Computed values

- enargite-type Cu₃PS₄, -1% (010) biaxial strain: DFT (PBEsol) wavenumber of the lowest-lying optical phonon at the Brillouin zone centre (negative if imaginary) 65.97 cm⁻¹
- tetragonal MoTa₂NbC₄ in P4/mmm: SevenNet-l3i5 (machine-learned potential) wavenumber of the lowest-lying optical phonon at the Brillouin zone centre (negative if imaginary) -163.4 cm⁻¹
- TaW2N3 in P63mc: DFT (PBEsol) wavenumber of the lowest-lying optical phonon at the Brillouin zone centre (negative if imaginary) 20.89 cm⁻¹
- AgCuIn2Bi2 in F222: DFT (PBEsol) wavenumber of the lowest-lying optical phonon at the Brillouin zone centre (negative if imaginary) 36.77 cm⁻¹
- cubic TiMo₂Mn in F4̄3m: hybrid DFT (HSE06) wavenumber of the lowest-lying optical phonon at the Brillouin zone centre (negative if imaginary) 210.9 cm⁻¹
- orthorhombic AgNiIn₂Bi₂ in F222: DFT (PBEsol) wavenumber of the lowest-lying optical phonon at the Brillouin zone centre (negative if imaginary) 28.01 cm⁻¹
- trigonal In₂GaAlP₄ in P3m1, at 6 GPa: hybrid DFT (HSE06) wavenumber of the lowest-lying optical phonon at the Brillouin zone centre (negative if imaginary) 44.21 cm⁻¹
- TaMo2Mn in Immm: DFT (r2SCAN) wavenumber of the lowest-lying optical phonon at the Brillouin zone centre (negative if imaginary) 149.7 cm⁻¹
- tetragonal Zn₂SnSe₄ in I4̄: MACE-MPA-0 (machine-learned potential) wavenumber of the lowest-lying optical phonon at the Brillouin zone centre (negative if imaginary) 65.02 cm⁻¹
- ScInGaAl in Pmmm: hybrid DFT (HSE06) wavenumber of the lowest-lying optical phonon at the Brillouin zone centre (negative if imaginary) 108.0 cm⁻¹
- Nb7Au in P4/mmm, at 16 GPa: hybrid DFT (HSE06) wavenumber of the lowest-lying optical phonon at the Brillouin zone centre (negative if imaginary) 106.4 cm⁻¹
- tetragonal MgLaGe₂ in P4/mmm, in the unit cell of MgLaSn₂: optPBE-vdW wavenumber of the lowest-lying optical phonon at the Brillouin zone centre (negative if imaginary) -63.13 cm⁻¹
- orthorhombic CuPtAl₂ in Pmmm: DFT (PBEsol) wavenumber of the lowest-lying optical phonon at the Brillouin zone centre (negative if imaginary) 102.1 cm⁻¹
- chalcopyrite ZnGeP2 in I-42d, +3.38% shear strain between [100] and [001]: r2SCAN+D3(BJ) wavenumber of the lowest-lying optical phonon at the Brillouin zone centre (negative if imaginary) 100.2 cm⁻¹, relative permittivity εr (electronic contribution, averaged over directions) 10.53, isotropically averaged refractive index n(λ → ∞) 3.244; vs measured: unstrained ZnGeP2 (chalcopyrite, I-42d): electronic permittivity 10.07, refractive index 3.1 (mid-infrared)
- CdSiP₂ chalcopyrite, at 1 GPa: DFT (PBEsol) wavenumber of the lowest-lying optical phonon at the Brillouin zone centre (negative if imaginary) 61.55 cm⁻¹, orientation-averaged phonon thermal conductivity at 300 K 11.95 W/m-K, lattice thermal conductivity perpendicular to the c axis at 300 K 12.41 W/m-K, c-axis κ_lat at 300 K 11.03 W/m-K, Tr(κL)/3 at 300 K with zero isotopic mass variance 12.31 W/m-K; vs measured: CdSiP2 (I-42d) at ambient pressure: thermal conductivity 13.6 W/(m K) (295 K); CdSiP2 (chalcopyrite, I-42d) at ambient pressure: thermal conductivity 13.6 W/(m K) (single crystal)
- hexagonal InAuO₂ in P6₃/mmc: DFT (r2SCAN) wavenumber of the lowest-lying optical phonon at the Brillouin zone centre (negative if imaginary) 32.86 cm⁻¹